DFT results

Crystal; Space group; Case; Functional; Result; measured
orthorhombic Co2VN3; No. 44; -; r2SCAN meta-GGA; heat of formation -0.38 eV per atom; -
tetragonal CaPdAlSi2(112) slab; No. 119; -; the study of adsorption in HSE06+D4 (starting from r²SCAN's structures); O* adsorption energy ΔE_ads (hybrid DFT, HSE06+D4) -1.48 eV; -
Fe3Pt; Pm-3n; neutral Fe vacancy; r2SCAN meta-GGA; M_tot(with vacancy) − M_tot(pristine) -2.67 μB; -
SnGeF4; Aem2; -; r²SCAN+rVV10; total magnetic moment per atom 0.00 μ_B/atom; -
monoclinic V5B12; No. 12; -; r2SCAN meta-GGA; "formation energy ΔEcp relative to the most competing phases 33 meV/atom; N(EF) 0.39 per eV per atom"; -
NiPd5; Cmmm; -; r2SCAN meta-GGA; "D_calc 11.34 g/cc; formation energy ΔEcp relative to the most competing phases 12 meV/atom; atomization energy per atom 4.20 eV per atom; N(EF) 0.86 per eV per atom"; -
orthorhombic lead(II) oxide; No. 63; -; HSE06 hybrid DFT; "computed minimum direct band gap 2.72 eV; computed band gap including spin-orbit coupling 2.59 eV"; "PbO (P4/nmm): smallest direct gap = 2.84 eV (300 K, optical absorption); PbO (tetragonal, P4/nmm): band gap = 1.9 eV (indirect)"
tetragonal Cd4TeSe3; No. 121; -; HSE06 hybrid DFT; "computed minimum direct band gap 1.43 eV; computed band gap including spin-orbit coupling 1.25 eV"; -
rhombohedral NaSbTe2; No. 166; -; r²SCAN+rVV10; bulk modulus B0 34 GPa; -
rhombohedral BaTaF6; No. 148; -; r2SCAN meta-GGA; atomic volume 14.8 Å³/atom; -
cubic La3Y2Al3O12; No. 230; -; r2SCAN meta-GGA; "D_calc 5.27 g/cc; formation energy ΔEcp relative to the most competing phases 47 meV/atom; atomization energy per atom 6.88 eV per atom"; -
orthorhombic cadmium chloride; No. 58; -; r²SCAN+rVV10; atomic volume 24.3 Å³/atom; CdCl2 (R-3m): volume = 24.94 Å³/atom (diffraction)